Calculated properties

When SnSi5 [I-4m2] is calculated with PBE, the lowest optical phonon at the zone centre (negative if imaginary) is 84.67 cm⁻¹.

We ran LDA on a sheet of TaS2 and found that its work function is 5.28 eV.

As measured, ZnO (hexagonal, P63mc) has a density of 5.66 g/cm³. When tetragonal ZnO (zinc oxide) [P4/mmm] is calculated with rev-vdW-DF2, the density is 4.691 g/cm³, the mean distance to the nearest neighbour is 2.008 Å, the lattice constant a is 2.840 Å and the mean distance from the Zn site to its 4 nearest neighbours is 2.008 Å.

When ZrPtS4 [C2/m] is calculated with PBE+D3(BJ), the density is 5.652 g/cm³, the mean distance to the nearest neighbour is 2.443 Å, the lattice constant a is 11.42 Å, the lattice constant b is 13.89 Å, the lattice constant c is 8.324 Å and the β of the conventional cell is 132.5 °.

We ran PBE+D3(BJ) on orthorhombic Mo₃ReS₈ [Pmm2] (+1.5% uniaxial strain along [100]) and found that its volume is 17.3 Å³ per atom.

We ran PBE+D3(BJ) on monoclinic WReSe₄ [P2₁/m] (at 6 GPa) and found that its lattice constant a is 5.813 Å, its lattice constant b is 3.227 Å, its lattice constant c is 11.94 Å, its density is 10.25 g/cm³ and its mean distance to the nearest neighbour is 2.505 Å.

We ran HSE06@PBE on a 2D form of SnSb₂S₂Te₂ (+1% biaxial strain in its plane) (remark: doubtful) and found that its electron affinity is 4.21 eV.

We ran PET-OMAD-S+D3(BJ) (machine-learned potential) on epsilon-indium monoselenide (+3% biaxial strain in the (0001) plane, other dimensions held) and found that its lowest optical phonon at the zone centre (negative if imaginary) is 19.64 cm⁻¹.

When rhombohedral NaBiTe₂ [R3m] is calculated with PBEsol, the volume is 39.9 Å³ per atom.

We ran PBEsol on Ti2CN [Cmmm] (+1.2% shear strain between [001] and [100]) and found that its density of states within about 0.4 eV of the Fermi level is 0.312 states/eV per atom, its energy relative to the unstrained cell is 0.830 meV/atom and its shear stress is 2.336 GPa.

When trigonal Al₃NSb₂ [P3m1] (-2.4% biaxial strain in the (0001) plane) is calculated with PBE, the mean in-plane stress, positive in tension is -1.926 GPa.

We ran PBE on orthorhombic GaAlPSb [Pmm2] and found that its volume is 25.2 Å³ per atom.

We ran rev-vdW-DF2 on trigonal Ga₂InBN₄ [P3m1] and found that its volume is 10.5 Å³ per atom.

Measurements on SiC (cubic, F-43m) find a formation enthalpy of -65 kJ/mol, or -0.337 eV/atom. We ran PBEsol on 2H-SiC [P63mc] and found that its formation energy is -0.27 eV per atom.

We ran PBEsol on orthorhombic CoPb₃S₄ [Cmmm] (on the lattice of SnPb3S4) and found that its density of states within about 0.2 eV of the Fermi level is 0.547 states/eV per atom, its spin polarisation near the Fermi level is -91.31 % and its largest spin moment on one atom is 2.258 μB.

We ran r²SCAN+rVV10 on trigonal GeBiSb₃Te₇ [P3m1] (+1.5% biaxial strain in the (0001) plane) and found that its volume is 32.6 Å³ per atom.

When ScN (Fm-3m) is measured, the band gap is 0.9 eV. We ran PBE on zinc blende scandium nitride and found that its theoretical band gap is 2.43 eV.

We ran PBE+D3(BJ) on tetragonal In₂BiF [P4/nmm] (-0.8% biaxial strain in the (001) plane) and found that its density of states within about 0.2 eV of the Fermi level is 0.259 states/eV per atom, its energy relative to the unstrained cell is 0.889 meV/atom and its mean in-plane stress, positive in tension is -0.564 GPa.

When monoclinic Ga₇AlP₃As₅ [Cm] is calculated with PET-OMAD-S (machine-learned potential), the bulk modulus is 70 GPa.

We ran PBEsol on tetragonal CaGa₂Se₄ (calcium selenogallate) [I-4] (remark: without LO-TO splitting) and found that its highest zone-center phonon is 268 cm⁻¹.

We ran PET-MAD-S 1.6 (machine-learned potential) on tetragonal Hf₂CN [P4/mmm] (-2.4% biaxial strain in the (001) plane, other dimensions held) and found that its energy relative to the unstrained cell is 29.27 meV/atom and its mean in-plane stress, positive in tension is -18.05 GPa.

Experimentally, unstrained GaAs (F-43m) has a volume of 22.59 Å³/atom (diffraction). When GaAs (gallium arsenide) (-1.5% biaxial strain in the (001) plane) is calculated with optB88-vdW, the volume is 23.2 Å³ per atom.

We ran CHGNet 0.3.0 (machine-learned potential) on rhombohedral Mg₂CdZn₅Se₈ [R3m] (-3% biaxial strain in the (0001) plane) and found that its volume is 24.4 Å³ per atom.

When orthorhombic Ba₂CuH₆ [Cmce] is calculated with PBEsol, the formation energy is -0.36 eV per atom.